Computed values

According to WC, SiC [F-43m] (on the lattice of GeC) (remark: doubtful: the pseudopotential, basis or grid may have caused an error) has a calculated smallest direct gap of 4.559 eV. In experiments on unstrained SiC (3C, F-43m), the smallest direct gap is 6.0 eV (298 K). According to PBE+D3(BJ), W4S5Te3 [Cm, No. 8] (biaxially strained by -2.4% in the (100) plane) has a calculated smallest direct gap of 0.889 eV. At the PBE+D3(BJ) level, LiV3Se6 [P-3m1, No. 164] shows an E_form of -0.77 eV atom⁻¹. According to PBEsol, Ge3HfO8 [Immm, No. 71] has a directionally averaged hole effective mass (harmonic mean) of 1.522 m0. At the PBEsol level, Sn3GeO8 [Cmmm] (+1% uniaxial strain along [010]) shows an electron effective mass m* of 0.18 m0. According to r2SCAN, rubidium aluminate [Fd-3m, No. 227] has a calculated smallest direct gap of 4.038 eV. According to HSE06, Al2B2N3P [P-6m2, No. 187] has a calculated smallest direct gap of 0.869 eV. At the r2SCAN level, Ni3Si [Pm-3m] shows a cell volume per atom of 10.4 Å^3/atom. At the revPBE level, BaInBO3F2 [P-62c, No. 190] (remark: doubtful) shows a directionally averaged hole effective mass (harmonic mean) of 5.234 m0. According to r2SCAN, Ca4SbBiO [I4mm, No. 107] has an incompressibility of 47 GPa. According to PBE+U, CdV2As2O10 [Fdd2, No. 43] has an E_form of -1.97 eV atom⁻¹. At the PBE level, Ga4P3Bi [P-4m2] shows an E_form of -0.24 eV atom⁻¹. At the PBEsol level, Mg2Hg3Se5 [Imm2, No. 44] shows a density of 6.242 g/cc, a ⟨dNN⟩ of 2.599 angstrom, a lattice parameter along the a axis of 4.319 angstrom, a lattice parameter b of 21.49 angstrom, a unit-cell parameter c of 5.992 angstrom and a mean bond length between the Se site and its 4 nearest neighbours of 2.625 angstrom. According to PBEsol, Zn4S3Se [P3m1] (+0.5% biaxial strain in the (0001) plane) has a calculated band gap Eg of 1.56 eV. At the RPBE level, Mn2OS [P-4m2, No. 115] shows a magnetic moment per atom of 0.00 μ_B/atom. At the LDA level, InGaAsSb [Pmm2] (-2.4% uniaxial strain along [100]) shows a cell volume per atom of 27.7 Å^3/atom. According to optB88-vdW, HfZrVTe6 [P3m1, No. 156] (remark: doubtful: it includes the strain energy of another functional's geometry) has an E_form of -0.64 eV atom⁻¹. According to r2SCAN, CdMgSSe [Pmm2, No. 25] has a density of 4.003 g/cc, a ⟨dNN⟩ of 2.515 angstrom, a lattice parameter along the a axis of 4.175 angstrom, a lattice parameter b of 4.194 angstrom, a unit-cell parameter c of 5.869 angstrom and a mean bond length between the Mg site and its 4 nearest neighbours of 2.515 angstrom. According to PET-MAD-S 1.6 (machine-learned potential), TaVS5 [Pmm2, No. 25] has a Hill shear modulus of 7.94 GPa, an isotropic Young's modulus in the Voigt–Reuss–Hill (VRH) scheme of 20.52 GPa, a Poisson's ratio (Voigt–Reuss–Hill average) of 0.292, a polycrystalline longitudinal elastic wave velocity vl of 2.839 km/s, a shear sound speed (polycrystalline) of 1.538 km/s and a Debye temperature ΘD from the average sound velocity of 168.9 K. At the r2SCAN+rVV10 level, MoTaSTe3 [P3m1, No. 156] shows a mean density of states in a window of roughly ±0.2 eV centred on EF of 0.569 states/eV per atom. According to MACE-MPA-0 (machine-learned potential), AlB2-type ThNi2 has a cell volume per atom of 18.3 Å^3/atom. Experiment gives it a volume of 17.47 Å³/atom (diffraction). At the PBE level, ZnHfO3 [R3c, No. 161] shows an electron effective mass m* of 0.40 m0. At the PBEsol level, CsTlH2 [R-3m, No. 166] shows a mean density of states in a window of roughly ±0.2 eV centred on EF of 0.184 states/eV per atom and a Fermi-surface average of vF of 6.238 10⁵ m/s. According to PBEsol, CrMn3Ge4 [R3, No. 146] (-3.6% [0001] uniaxial strain, lateral dimensions fixed) has a magnetic moment per atom of 0.75 μ_B/atom.